| crystal | symmetry | case | theory | calculated E_g (direct) [eV] | experiment |
|---|---|---|---|---|---|
| (111) Cu₂O surface | No. 224 | slab thickness = 9.9 Å | HSE | 1.838 | bulk Cu2O (Pn-3m): band gap = 2.1 eV (direct) |
| chalcopyrite ZnSnP2 | I-42d | (110) surface, 4.0 Å film | HSE06@PBE | 2.213 | bulk ZnSnP2 (chalcopyrite, I-42d): band gap = 1.6 eV |
| Zn₂PI | No. 160 | atomically thin sheet, 2-layer stack | HSE06+D3(BJ) | 1.912 | - |
| (010) α-PbO2-type TiO₂ surface | - | slab thickness = 11.2 Å | SCAN | 2.944 | bulk TiO2 (anatase, I41/amd): smallest direct gap = 3.5 eV |
| monoclinic InSe | C2/m | sheet, 1 layer | PBE+D3 | 2.004 | bulk InSe (rhombohedral, R3m): smallest direct gap = 1.35 eV |
| Sn₂ZnO₅ | No. 63 | - | HSE06@PBE | 2.709 | - |
| berndtite (SnS₂) | No. 164 | - | HSE06@PBE | 2.572 | smallest direct gap = 2.88 eV (CdI2 type (C6), direct transition, optical absorption) |
| Au₂O₃ | No. 43 | - | PBE+D4 | 1.220 | - |
| (010) BaCsI₃ surface | No. 62 | slab thickness = 10.5 Å | r²SCAN | 4.181 | - |
| ScYN2 | P4/mmm | - | r²SCAN | 0.398 | - |
| La₂GeBr₂ | No. 166 | atomically thin sheet, 3-layer stack | PBE0@PBE | 1.483 | - |
| (100) SnSi₂CGe₂ surface | No. 44 | slab thickness = 3.8 Å | DFT-LDA | 1.159 | - |
| (010) ZrGeO₄ surface | No. 65 | slab thickness = 10.1 Å | HSE06@PBE | 2.555 | - |
| (010) AlGa₃As₄ surface | No. 8 | slab thickness = 7.9 Å | PBE0@PBE | 2.990 | Ga0.75Al0.25As (alloy, F-43m): band gap = 1.81 eV (film, 300 K, direct, reflectivity) |
| Al₂GaN₃ | No. 156 | - | GGA-PBEsol | 2.953 | Al2GaN3 (alloy, P63mc): band gap = 4.87 eV (film, optical transmittance and reflectance) |
| Mg₂CaI₆ | No. 12 | atomically thin sheet, 2-layer stack | HSE03 | 4.455 | - |